First-principles data

Compound; Space group; System; Functional; Remark; Volume [Å³ per atom]; expt.
TaNbC2; P-6m2; -; PET-OMat-S (machine-learned potential); -; 11.7; -
KNiAlF6; Imma; -; PBE+U; -; 14.1; -
body-centered cubic Au; -; -; CHGNet 0.3.0 (machine-learned potential); -; 18.2; Au (Fm-3m): volume 16.88 Å³/atom (293 K, diffraction)
Sb2S3; C2/m; -3% biaxial strain in the (001) plane; r²SCAN+D3(BJ); -; 25.1; unstrained Sb2S3 (Pnma): volume 24.22 Å³/atom (128 K, diffraction)
Zn5S4Se; I-4m2; -2.4% biaxial strain in the (001) plane; optB88-vdW; -; 20.7; -
Pb3SnS4; P4/mmm; +0.8% biaxial strain in the (110) plane; LAK; -; 28.1; -
BaMn2Sb2; I4/mmm; -1.2% uniaxial strain along [110]; DFT-PBEsol; not the ground state; 24.7; -
TiSiC2; P63mc; -; MACE-MPA-0 (machine-learned potential); -; 11.6; -
P; Cmce; -; PBE+D3(BJ); -; 17.6; volume 19.03 Å³/atom (293 K, diffraction)
CuO; P42/mmc; at 2 GPa; PET-MAD-S 1.6 (machine-learned potential); -; 10.5; CuO (C2/c) at ambient pressure: volume 10.13 Å³/atom (diffraction)
Li3N; P6/mmm; -; PET-MAD-S 1.6 (machine-learned potential); -; 10.9; volume 11.36 Å³/atom (diffraction)
M'-type YTaO4; -; -; MACE-MPA-0+D3(BJ) (machine-learned potential); -; 12.4; volume 12.25 Å³/atom (diffraction)